Q: What does r2SCAN0 give for Tl₂ZnS₂ (thallium zinc sulfide) [Ibam, no. 72]?
A: The theoretical E_g^dir is 2.776 eV.

Task: estimate the LDA result for C₁₀H₉NO₂ [P2₁, no. 4].
Answer: theoretical E_g^dir 2.904 eV

Task: estimate the TASK result for perfluoromethane phase II (at 2 GPa).
Answer: theoretical E_g^dir 13.52 eV

Task: estimate the evGW@r2SCAN result for CdZrSi2O7 [C2] (-1.5% uniaxial strain along [100]).
Answer: theoretical E_g^dir 6.930 eV

Task: estimate the GGA-PBEsol result for ordered Zn₀.₂₅Cd₀.₇₅S [P4̄3m, no. 215].
Answer: theoretical E_g^dir 1.199 eV

Task: estimate the B3PW91 result for ordered Si₀.₅Ge₀.₂₅Sn₀.₂₅ [Pmm2, no. 25] (+4.5% biaxial strain in the (001) plane).
Answer: theoretical E_g^dir 1.092 eV

Q: What does r²SCAN give for CaNiF₆ (calcium nickel fluoride) [R3̄, no. 148] (+1.2% biaxial strain in the (11-20) plane)?
A: The theoretical E_g^dir is 2.197 eV.

Q: What does evGW0@r2SCAN give for SnGe₁₁Si₂ [R3m, no. 160] (at 4 GPa) (remark: doubtful)?
A: The theoretical E_g^dir is 0.767 eV.

Task: estimate the GW (G0W0@HSE06) result for TiNBr (titanium nitride bromide) [R3̄m, no. 166] (+0.75% biaxial strain in the (0001) plane).
Answer: theoretical E_g^dir 2.560 eV

Q: What does LDA give for NaHgN₃O₆ [R3, no. 146]?
A: The theoretical E_g^dir is 1.849 eV.

Task: estimate the GGA-PBEsol result for Sc₃GaAl₄N₈ (scandium gallium aluminum nitride) [Cm, no. 8] (+2% biaxial strain in the (010) plane, other dimensions held).
Answer: theoretical E_g^dir 3.038 eV

Q: What does HSEsol give for ordered GaTe₀.₅Se₀.₅ [P6̄m2, no. 187]?
A: The theoretical E_g^dir is 0.878 eV.
In experiments on GaTe0.5Se0.5 (alloy, monoclinic, C2/m), the band gap is 1.8 eV (nanostructure, photoluminescence).

Task: estimate the GGA-PBEsol result for HgPbTe2 [P63mc].
Answer: theoretical E_g^dir 0.484 eV

Q: What does HSE06 give for CsK2TlCl4 [P2/m] (+1.5% biaxial strain in the (010) plane)?
A: The theoretical E_g^dir is 5.024 eV and the median energy of optical transitions is 9.985 eV.

Q: What does CAM-B3LYP give for Lu₂NbVO₈ (lutetium niobium vanadium oxide) [C2, no. 5] (at 4.5 GPa)?
A: The theoretical E_g^dir is 7.287 eV and the median energy of optical transitions is 12.57 eV.

Q: What does PBE0-1/3+SOC give for C₂HI₅ [Pnma, no. 62] (at 1.5 GPa)?
A: The theoretical E_g^dir is 3.326 eV.

Task: estimate the HSE06 result for ScBiO₄ (scandium bismuth oxide) [Cmmm, no. 65] (at 4 GPa).
Answer: theoretical E_g^dir 2.075 eV and reciprocal of the direction-averaged inverse hole effective mass 1.554 mₑ

Task: estimate the HSE06 result for Cd₂Zn₂Se₃Te [C2, no. 5] (+0.5% biaxial strain in the (001) plane).
Answer: theoretical E_g^dir 1.678 eV, reciprocal of the direction-averaged inverse hole effective mass 0.271 mₑ, strain energy per atom 0.209 meV atom⁻¹ and mean biaxial stress (tension positive) 0.368 GPa

Q: What does evGW0@r2SCAN give for MgZn₃STe₃ [Amm2, no. 38] (-1% uniaxial strain along [100])?
A: The theoretical E_g^dir is 1.764 eV.

Q: What does r²SCAN give for ordered Mg₀.₄Cd₀.₆Te [I4̄m2, no. 119]?
A: The theoretical E_g^dir is 1.812 eV.
Experimentally, Mg0.4Cd0.6Te (alloy, F-43m) has a band gap of 2.35 eV (film, 5 K).

Task: estimate the r2SCANh result for Zn2Sc2S2Se3 [P-3m1] (on the lattice of Zn2Al2S2Se3).
Answer: theoretical E_g^dir 1.434 eV

Task: estimate the HSE06+D3(BJ) result for C₄H₅N₃O₅ [P1̄, no. 2].
Answer: theoretical E_g^dir 3.565 eV

Q: What does r2SCAN+D3(BJ) give for gamma-InSe [R3m] (-1% uniaxial strain along [1-100])?
A: The theoretical E_g^dir is 0.888 eV.
Measurements on unstrained InSe (rhombohedral, R3m) find a smallest direct gap of 1.35 eV.

Task: estimate the HISS+SOC result for CdHg3Te4 [I-42m] (+2% biaxial strain in the (100) plane, other dimensions held).
Answer: theoretical E_g^dir 0.197 eV, strain energy per atom 8.192 meV atom⁻¹ and mean biaxial stress (tension positive) 1.809 GPa